First-principles data

Calculations on Sn₂NbSb(PO₄)₆ (R3) with r2SCANh yield a V/N of 13.6 A^3/atom. With DFT-PBEsol, we obtain for PdSn₃ (Cmce) a net spin moment of 0.00 μ_B/atom. Calculations on PbPd₈O₂(Se₂O₅)₇(SeO₃) (P1) with HSE06+D3 yield a calculated energy gap including spin-orbit interaction of 1.81 eV, a crystal density of 5.12 g/cm³ and a decomposition energy (negative if stable) of 54 meV atom⁻¹. Calculations on O in an interstitial position in Pr₃Th₅As₈ (R3̄m) with DFT (r2SCAN) (remark: 4f moments left out) yield a volume change on inserting one O atom of 5.4 Å^3 and a M_tot(host cell + one O atom) − M_tot(host cell) of 0.00 Bohr magnetons. With the study of a defect (r2SCAN, against HSE06's band edges), we obtain for Zn in an interstitial position in GaAl₇O₁₂ (R3̄) an energy of formation of the defect with the Fermi energy at the gap centre, in the growth limit that favours it of 4.77 eV and an interstitial formation energy at mid-gap (elemental reference) of 4.39 eV. With r2SCAN+rVV10, we obtain for KTe₂F₉ (P1̄) a self-trapped hole level depth of 3.21 eV and an EST (hole) of 1.275 eV. Calculations on Dy3Ag3Sb4 (I-43d) with DFT (r2SCAN) yield an enthalpy of formation of -0.72 eV/atom. With r2SCAN+rVV10, we obtain for the (101) chalcopyrite-type LiPN₂ surface (remark: may be polar) a surface formation energy of 2.60 J/m2. With r2SCANh, we obtain for zinc blende GaAs a calculated smallest direct gap of 1.49 eV, a calculated energy gap including spin-orbit interaction of 1.38 eV, a crystal density of 5.31 g/cm³ and a decomposition energy (negative if stable) of -482 meV atom⁻¹. In experiments on it, the band gap is 1.42 eV (zincblende, 300 K, spectroscopic ellipsometry), the band gap is 1.35 eV (direct) and the density is 5.31 g/cm³ (zincblende, 300 K). Calculations on a neutral O vacancy in IrTaO₄ (I4₁md) (in the oxygen-rich limit) with DFT (r2SCAN) yield a formation energy of 4.10 eV. With DFT (r2SCAN), we obtain for Mg17GaAl11H (P1) (no spin) an enthalpy of formation of -0.01 eV/atom. With derived from a search for surface states (r2SCAN), we obtain for calcite-type InBO₃ a surface-to-bulk band gap ratio (semilocal DFT) of 80 %.